Simulation summary

Task: estimate the DFT (PBEsol) result for an Y-on-Sn substitution (Y$_{\mathrm{Sn}}$) in Pb$_2$SnTiO$_6$ in P4mm (1 in every 4 substituted).
Answer: cell length a 5.591 Å, length of lattice vector c 4.363 Å, mean dopant-site bond length (CN = 6) 2.231 Å and relative change in volume per atom 3.634 %

Q: What does SevenNet-l3i5 (machine-learned potential) give for a neutral C vacancy in CaSc2CO2 in I4/mmm (30-atom cell, from the pure elements)?
A: The formation enthalpy is 1.5 eV.

Task: estimate the DFT-LDA result for Ir$_2$PdNiSiGe$_3$ in Pm.
Answer: electronic DOS in a window of about ±0.4 eV centered on the Fermi energy 0.278 states/eV per atom and excess enthalpy over a mechanical mixture of Pm Ir$_2$PdNiSi$_4$ and Pm Ir$_2$PdNiGe$_4$ -8.681 meV atom⁻¹

Q: What does optB88-vdW give for HfZrTi$_2$N$_2$ in Cmmm?
A: The theoretical VBM–CBM gap is 0.0 eV.

Task: estimate the DFT (PBE) result for Pb$_3$Sn$_2$S$_4$Se in Cm.
Answer: theoretical highest occupied to lowest unoccupied eigenvalue gap 0.103 eV

Task: estimate the DFT (PBE) result for a LiSbTe$_2$(11$\bar{2}$0) slab in P$\bar{3}$m1 (t$_{film}$ = 8.5 Å).
Answer: valence band maximum below the vacuum level 4.7 eV

Q: What does r2SCAN meta-GGA give for the (100) surface of PtCu2 in I4/mmm (5.5 Å film)?
A: The vacuum work function is 5.2 eV.

Task: estimate the DFT (PBE) result for C49 TiSi$_2$ (remark: doubtful: it includes the strain energy of another functional's geometry).
Answer: enthalpy of formation -0.6 eV/atom
Experimentally, TiSi2 (Fddd) has a formation enthalpy of -170 kJ/mol (give or take 0.029, by high-temperature calorimetry).

Task: estimate the DFT (PBEsol) result for a Sc-on-Zr substitution (Sc$_{\mathrm{Zr}}$) in Hf$_3$Zr$_2$C$_5$ in R$\bar{3}$m (16.7% Sc doping).
Answer: electronic DOS in a window of about ±0.4 eV centered on the Fermi energy 0.166 states/eV per atom

Q: What does DFT-LDA give for an As-on-P substitution (As$_{\mathrm{P}}$) (site 3 of 3) in a sheet of SiP (1 in every 18 substituted) (remark: doubtful)?
A: The valence band maximum below the vacuum level is 5.9 eV.

Q: What does DFT (PBEsol) give for a neutral Si-on-Zr antisite defect (Si$_{\mathrm{Zr}}$) (8-fold site) in HfZr$_2$SiO$_8$ in I$\bar{4}$ (supercell of 24 atoms)?
A: The theoretical widest band gap in the vicinity of the Fermi level is 3.211 eV and the theoretical highest occupied to lowest unoccupied eigenvalue gap is 3.211 eV.

Q: What does DFT (PBEsol) give for a Cd-on-Li substitution (Cd$_{\mathrm{Li}}$) in cubic Li$_2$S (1 in every 32 substituted) (remark: doubtful: it includes the strain energy of another functional's geometry)?
A: The substitution energy is 3.3 eV.

Task: estimate the PBEsol+D3(BJ) result for an isolated sheet of GaS in R$\bar{3}$m (3-layer).
Answer: E$_{vac}$ − E$_{CBM}$ 4.1 eV

Task: estimate the DFT (PBEsol) result for a ScBSe$_3$(100) slab in I$\bar{4}$m2 (t$_{film}$ = 5.4 Å).
Answer: surface formation energy 0.8 J/m^2

Task: estimate the DFT-LDA result for an Al$_4$AsSb$_3$(010) slab in Cm (t$_{film}$ = 10.7 Å).
Answer: valence band maximum below the vacuum level 5.1 eV

Q: What does DFT (PBE) give for the neutral P vacancy (V$_{\mathrm{P}}$) in TaP$_2$ in I4/mmm (27-atom supercell, P-rich conditions)?
A: The formation enthalpy is -0.6 eV.

Task: estimate the r²SCAN+D3(BJ)-ATM result for a vanadium-on-W substitution (site 2 of 2) in W$_2$Mo$_2$S$_7$Se in Cm (1 in every 4 substituted) (remark: doubtful: it includes the strain energy of another functional's geometry).
Answer: substitution energy -0.2 eV

Task: estimate the WC result for the (11-20) surface of NaMoO2 in R-3m (8.5 Å film) (remark: doubtful: it includes the strain energy of another functional's geometry).
Answer: surface formation energy 1.2 J/m^2

Task: estimate the r2SCAN meta-GGA result for a CdZnSSe(11$\bar{2}$0) slab in R3m (t$_{film}$ = 6.0 Å).
Answer: ⟨d$_{NN}$⟩ 2.412 Å, film thickness (nucleus to nucleus) 4.782 Å and shortest interatomic contact 2.259 Å

Q: What does PBE+D3(BJ) give for an isolated sheet of MoVS$_3$Te in Pm (2-layer) (remark: doubtful: the average over energy may be far from the value at the Fermi level itself, and can even change the other way)?
A: The electronic DOS in a window of about ±0.2 eV centered on the Fermi energy is 0.654 states/eV per atom.

Q: What does r2SCAN meta-GGA give for a Bi-on-Ge substitution (Bi$_{\mathrm{Ge}}$) in GeSb$_2$Te$_4$ in R$\bar{3}$m (1 in every 4 substituted)?
A: The substitution energy is -0.5 eV.

Task: estimate the rigid-ion Morse (force field) result for a ZrTiO$_4$(100) slab in I$\bar{4}$m2 (t$_{film}$ = 5.9 Å).
Answer: surface formation energy 1.7 J/m^2

Task: estimate the MACE-MPA-0+D3(BJ) (machine-learned potential) result for BiSbSeTe2 in Pm.
Answer: lowest zone-center optical phonon frequency (negative if imaginary) 40.31 1/cm

Task: estimate the DFT (PBE) result for the (11-20) surface plane of CsNaCl2 in R-3m (film 4.4 angstroms in thickness).
Answer: valence band maximum below the vacuum level 5.9 eV